Computed values

RPBE predicts that SiO2 [P6222] has a volume per atom of 14.2 Å³/atom. When it is measured, the volume is 13.23 Å³/atom (diffraction). PET-OMat-S (machine-learned potential) predicts that rhombohedral ordered GeSe0.4Te0.6 [R-3m] has an E_f of -0.12 eV per atom. PET-OMat-S (machine-learned potential) predicts that monoclinic ordered Sn0.5Si1.5GeC [Cm] (ε_biax = -1% in the (001) plane) has a volume per atom of 16.5 Å³/atom. PET-MAD-S 1.6 (machine-learned potential) predicts that monoclinic ordered K0.5Na0.5HTe [Pm] (+2.4% axial strain in the [010] direction) has a total energy per atom referenced to zero strain of 0.579 meV/atom and an axial stress under uniaxial loading (tensile positive) of 0.300 GPa. GGA-PBE gives orthorhombic lanthanum chromium triantimonide [Pbcm] an E_f of -0.49 eV per atom. GGA-PBEsol gives orthorhombic ordered Zr0.5Ti0.5O2 [Cmmm] (ε_biax = +0.5% in the (001) plane) a m_h* (harmonic average over directions) of 2.069 mₑ, a total energy per atom referenced to zero strain of 0.507 meV/atom and an average in-plane normal stress (+ tensile, − compressive) of 1.752 GPa. GGA-PBE predicts that NaLiTaNbO6 [R3] (+1.5% biaxial strain in the (0001) plane) (remark: doubtful) has a m_h* (harmonic average over directions) of 2.772 mₑ. r²SCAN gives PdNi3Si8 [Cmmm] (remark: doubtful: it includes the strain energy of another functional's geometry) an E_f of -0.28 eV per atom. HSE predicts that BaCd2P2 [P-3m1] (-0.8% biaxial strain in the (0001) plane) has a calculated E_gap of 1.24 eV. Measurements on unstrained BaCd2P2 (P-3m1) find a band gap of 1.46 eV (powder, photoluminescence). MACE-MPA-0 (machine-learned potential) predicts that rhombohedral ordered AlP0.5Sb0.5 [R3m] (remark: without LO-TO splitting) has a highest phonon wavenumber at q = 0 (without LO–TO splitting) of 408 cm-1. GLLB-SC gives GeBi3SbTe7 [P3m1] (+2.4% biaxial strain in the (0001) plane, other dimensions held) an effective mass of electrons of 0.16 mₑ. B3LYP gives BaSn3O4 [Cm] (at 2 GPa) a calculated E_gap of 1.83 eV. rev-vdW-DF2 gives trigonal HgPbSSe [P3m1] an E_f of -0.24 eV per atom. GGA-PBE predicts that monoclinic ordered In0.25Ga0.25Al0.5P [Pm] has an E_f of -0.46 eV per atom. AM05 predicts that Sc6InN7 [Immm] (-4.5% uniaxial strain along [010], other dimensions held) (remark: doubtful: the gap is so narrow that the bands may be crossed or inverted) has a calculated minimum vertical band gap of 0.163 eV. GGA-PBE predicts that M'-lutetium orthotantalate (remark: doubtful: it includes the strain energy of another functional's geometry) has a relative energy vs. the Pc polymorph of -26.97 meV/atom.